{"compound": "Cr3PtAu4", "space_group": "P2/m", "system": "+1.2% uniaxial strain along [100]", "method": "GGA-PBEsol", "atomic volume [Å³/atom]": 15.5}
{"compound": "fluorite-type PtAl2", "space_group": "Fm-3m", "experiment": "volume 17.20 Å³/atom (diffraction)", "method": "GGA-PBEsol", "atomic volume [Å³/atom]": 17.1}
{"compound": "B7N2P2As3", "space_group": "Cm", "method": "GFN1-xTB (tight binding)", "atomic volume [Å³/atom]": 10.6}
{"compound": "Sr2FeCuO4", "space_group": "C2/m", "system": "at 4.5 GPa", "method": "rigid-ion Morse (force field)", "remark": "doubtful: it relaxed to a cell whose proportions differ from the given one's by over 8%", "atomic volume [Å³/atom]": 13.5}
{"compound": "TiTa2NiAl8", "space_group": "Pmm2", "method": "r²SCAN", "atomic volume [Å³/atom]": 15.2}
{"compound": "ordered Zr0.5Ti0.5Co", "space_group": "Fm-3m", "system": "-1.6% biaxial strain in the (111) plane", "method": "EAM (force field)", "atomic volume [Å³/atom]": 14.7}
{"compound": "Ba2SrAl2SnO9", "space_group": "P-3m1", "system": "+2.25% biaxial strain in the (0001) plane", "method": "PET-OMat-S (machine-learned potential)", "atomic volume [Å³/atom]": 13.2}
{"compound": "BaSrZrMnO6", "space_group": "F-43m", "system": "spins parallel", "method": "DFT-LDA", "atomic volume [Å³/atom]": 12.3}
{"compound": "NiAgPd2In2", "space_group": "P3m1", "method": "GGA-PBEsol", "atomic volume [Å³/atom]": 15.9}
{"compound": "Pd4In3", "space_group": "R-3", "method": "BEEF-vdW", "atomic volume [Å³/atom]": 18.2}
{"compound": "TiSe", "space_group": "Pnma", "system": "-2.4% biaxial strain in the (001) plane", "experiment": "unstrained TiSe (Pnma): volume 17.56 Å³/atom (diffraction)", "method": "GAM", "atomic volume [Å³/atom]": 17.3}
{"compound": "Ru2Ir9Co", "space_group": "P4/mmm", "method": "PET-OMat-S (machine-learned potential)", "atomic volume [Å³/atom]": 14.1}
{"compound": "YZnSn", "space_group": "P63/mmc", "method": "MACE-MPA-0 (machine-learned potential)", "atomic volume [Å³/atom]": 23.0}
{"compound": "Zr3In2Ga", "space_group": "P4/mmm", "system": "-2.25% uniaxial strain along [100]", "method": "GAM", "atomic volume [Å³/atom]": 21.0}
{"compound": "Ir7NiGe4", "space_group": "C2/m", "method": "GGA-PBEsol", "atomic volume [Å³/atom]": 13.9}
{"compound": "Cs2Cu2ZrTe4", "space_group": "C222", "system": "-1.5% biaxial strain in the (001) plane", "method": "WC", "atomic volume [Å³/atom]": 31.0}